{"formula": "ScB7N8", "sg": "Imm2", "xc": "LDA", "density of states within about 0.4 eV of the Fermi level [states/eV per atom]": 0.088}
{"formula": "LiLaVO4", "sg": "P4/nmm", "case": "spins ferromagnetic", "xc": "r²SCAN+rVV10", "remark": "doubtful: it relaxed to a cell whose proportions differ from the given one's by over 8%", "density of states within about 0.4 eV of the Fermi level [states/eV per atom]": 0.184, "spin polarisation near the Fermi level [%]": 99.36, "largest spin moment on one atom [μB]": 0.709}
{"formula": "Ga3Al3N4P2", "sg": "Cm", "case": "-3.6% biaxial strain in the (001) plane", "xc": "PBEsol", "density of states within about 0.4 eV of the Fermi level [states/eV per atom]": 0.054, "energy relative to the unstrained cell [meV/atom]": 26.60, "mean in-plane stress, positive in tension [GPa]": -8.848}
{"formula": "CuMnSb", "sg": "No. 119", "case": "-4.5% uniaxial strain along [100]", "measured": "unstrained CuMnSb (cubic half-Heusler, F-43m): ordered moment = 3.95 μB (for Mn)", "xc": "revTPSS", "density of states within about 0.4 eV of the Fermi level [states/eV per atom]": 0.363, "largest spin moment on one atom [μB]": 3.875}